Calculated properties

With PET-OMAD-S (machine-learned potential), we obtain for β-SrCN2 [R-3m] (-0.8% biaxial strain in the (0001) plane) a volume of 16.7 Å³/atom. In the lab, unstrained SrCN2 (R-3m) shows a volume of 17.12 Å³/atom (293 K, diffraction). With DFT-PBE, we obtain for 2H-ZnSe (at p = 2 GPa) a computed band gap of 1.33 eV. Experimentally, ZnSe (wurtzite, P63mc) at ambient pressure has a band gap of 2.83 eV (300 K, direct). Calculations on zinc-blende GaAs [F-43m] (-1.2% uniaxial strain along [110]) with GFN1-xTB (tight binding) yield an energy relative to the unstrained cell of 0.828 meV/atom and a uniaxial stress, positive in tension of -0.951 GPa. Calculations on rutile-type SiO2 (uniaxial [110] strain of -2.4%) with PET-OMAD-S (machine-learned potential) yield a mean lattice thermal conductivity at 300 K of 94.46 W/(m K), a lattice thermal conductivity across the c axis at 300 K of 80.45 W/(m K), a lattice thermal conductivity along the c axis at 300 K of 122.5 W/(m K) and a mean lattice thermal conductivity at 300 K with a single isotope of each element of 96.74 W/(m K). In the lab, unstrained SiO2 (P42/mnm) shows a thermal conductivity of 80 W/(m K) (single crystal, 295 K, time-domain thermoreflectance). Calculations on delta-TiH2 with DFT-PBEsol yield a volume of 7.0 Å³/atom. In the lab, it shows a volume of 7.42 Å³/atom (diffraction). With DFT-PBEsol, we obtain for AlB2-type VB2 [P6/mmm] a phonon-limited resistivity at 300 K of 7.6 μΩ cm. Measurements on VB2 (P6/mmm) find a resistivity of 22.7 μΩ cm (298 K, probably sintered sample). With DFT-r2SCAN, we obtain for KI [Pm-3m] a computed smallest direct gap of 4.402 eV. Measurements on KI (B1 (NaCl-type), Fm-3m) find a band gap of 6.2 eV. With PET-OMat-S (machine-learned potential), we obtain for NaCl-type BaTe a volume of 44.6 Å³/atom. Measurements on it find a volume of 42.62 Å³/atom (diffraction). Calculations on 3C-SiC (uniaxial [111] strain of +3%) with DFT-r2SCAN yield a volume of 10.7 Å³/atom. As measured, unstrained SiC (F-43m) has a volume of 10.35 Å³/atom (diffraction). Calculations on α-GaN (-0.75% isotropic strain within the (0001) plane) with DFT-PBEsol yield a strain normal to the (0001) plane of 0.358 %. With MACE-MPA-0 (machine-learned potential), we obtain for α-Mg3Sb2 (uniaxial [11-20] strain of +2%) an energy relative to the unstrained cell of 1.319 meV/atom and a uniaxial stress, positive in tension of 0.767 GPa. With PET-OMAD-S (machine-learned potential), we obtain for AlGaSb2 [P-4m2] a transverse speed of sound in a polycrystal of 2.380 km/s and an elastic Debye temperature of 256.8 K.